When Ca1 Se2 (No. 12) is calculated with HSE03, the calculated smallest direct gap is 0.726 eV.
We ran HSE12 on ZrS2 (C2/m) and found that its calculated smallest direct gap is 2.223 eV.
We ran DFT (r2SCAN) on Mg1 S6 V2 (No. 12) and found that its calculated smallest direct gap is 0.985 eV.
When ilmenite LiNbO3 is calculated with hybrid DFT (HSE06), the calculated smallest direct gap is 5.505 eV. Experiment gives LiNbO3 (R3c) a smallest direct gap of 3.8 eV (single crystal, optical absorption).
We ran evGW@r²SCAN on Cd1 Li1 P1 (No. 166) and found that its calculated smallest direct gap is 1.739 eV. In the lab, Cd1 Li1 P1 (half-Heusler, F-43m) shows a band gap of 1.3 eV.
When ordered Ga0.4Al0.6P0.8As0.2 (No. 44) ((010) biaxial strain, ε = -2.4%) is calculated with hybrid DFT (HSE06), the calculated smallest direct gap is 1.931 eV.
When Au3VSSe3 (R3m) is calculated with hybrid DFT (HSE06), the calculated smallest direct gap is 1.585 eV.
When CaSnTe2 (P4/mmm) is calculated with WC, the calculated smallest direct gap is 0.297 eV.
When ZrOsIrAl (F-43m) (on the lattice of TiOsIrAl) is calculated with DFT (r2SCAN), the calculated smallest direct gap is 0.774 eV.
We ran HISS on Au1 Cu1 Ga2 Te4 (No. 121) and found that its calculated smallest direct gap is 0.700 eV and its hole mass (harmonic mean over directions) is 0.160 m_e.
We ran hybrid DFT (HSE06) on Hf3 O8 Sr2 (No. 12) (under an applied pressure of 1.5 GPa) and found that its calculated smallest direct gap is 6.184 eV.
When Cl1 Li1 Mg1 Se1 (No. 160) is calculated with rSCAN, the calculated smallest direct gap is 3.679 eV.
We ran DFT (r2SCAN) on ordered In0.125Ga0.625Al0.25Sb (No. 160) and found that its calculated smallest direct gap is 0.195 eV.
When LiNbO3-type ZnTiO3 (No. 161) is calculated with TPSSh, the calculated smallest direct gap is 4.004 eV. As measured, ZnTiO3 (R-3) has a band gap of 3.1 eV.
We ran r²SCAN0 on InAl2PAs2 (P3m1) and found that its calculated smallest direct gap is 2.660 eV.
We ran hybrid DFT (HSE06) on ordered In0.4Ga0.6As0.8Sb0.2 (No. 8) (lattice parameters set to In2Al3As4Sb values) and found that its calculated smallest direct gap is 0.629 eV.
When ordered Al0.5In0.5N (No. 115) (under uniaxial strain of +3% in the [100] direction, other dimensions fixed) is calculated with r²SCANh, the calculated smallest direct gap is 1.953 eV. In the lab, Al0.5In0.5N (alloy, wurtzite, P63mc) shows an optical gap of 2.56 eV (film, sputtered on sapphire, degenerate n-type 10^20-10^21 cm-3, Burstein-Moss shifted).
We ran DFT (PBEsol) on Ag2 Mg1 S4 Sn1 (No. 121) and found that its calculated smallest direct gap is 0.421 eV.
When N2 Si1 (No. 205) (+1% uniaxial strain parallel to [110]) is calculated with mTASK, the calculated smallest direct gap is 7.147 eV.
When SiO2 (C2) is calculated with PBE0, the calculated smallest direct gap is 8.329 eV. When SiO2 (P42/mnm) is measured, the optical gap is 8.75 eV (single crystal, 290 K, optical absorption threshold).
We ran hybrid DFT (HSE06) on ordered In0.25Ga0.25Al0.5N (No. 121) ((001) biaxial strain, ε = +1.2%) and found that its calculated smallest direct gap is 3.100 eV.
When Br2 Ca1 I4 Sb1 Tl1 (No. 5) is calculated with hybrid DFT (HSE06), the calculated smallest direct gap is 3.066 eV.
When Al2 N4 Sc1 Y1 (No. 12) ((001) biaxial strain, ε = +1.5%) is calculated with mBJ, the calculated smallest direct gap is 2.479 eV.
When ordered In0.75Ga0.25P0.5Sb0.5 (No. 5) ((100) biaxial strain, ε = +3%) is calculated with GW (G0W0 from r²SCAN), the calculated smallest direct gap is 0.469 eV.
We ran hybrid DFT (HSE06) on O4 Si1 Zn2 (No. 121) (under an applied pressure of 6 GPa) and found that its calculated smallest direct gap is 5.351 eV. In the lab, O4 Si1 Zn2 (willemite, R-3) at ambient pressure shows a band gap of 5.4 eV.
We ran ωB97X on ordered Sn0.125Ge0.125Si0.75 (No. 25) (under an applied pressure of 2 GPa) and found that its calculated smallest direct gap is 5.198 eV.
We ran hybrid DFT (HSE06) on BeCdSn2SbAs3 (Cm) (remark: doubtful: the gap is so narrow that the bands may be crossed or inverted) and found that its calculated smallest direct gap is 0.352 eV.
When N (No. 71) (under an applied pressure of 1.5 GPa) is calculated with rev-vdW-DF2, the calculated smallest direct gap is 7.100 eV. Experimentally, N2 (Pa-3) has an optical gap of 8.5 eV (film, 6 K, VUV absorption).
We ran hybrid DFT (HSE06) on ordered Mg0.5Zn0.5Se (No. 31) and found that its calculated smallest direct gap is 2.379 eV.
We ran hybrid DFT (HSE06) on ordered TlCd0.5Zn0.5F3 (No. 123) (under an applied pressure of 4 GPa) and found that its calculated smallest direct gap is 5.175 eV.
When wolframite-type GaTaO4 (No. 13) (-1% uniaxial strain parallel to [100]) is calculated with DFT-LDA, the calculated smallest direct gap is 3.568 eV.
When AgPb2Br5 (C2/c) is calculated with PBEsol0+SOC, the calculated smallest direct gap is 3.108 eV.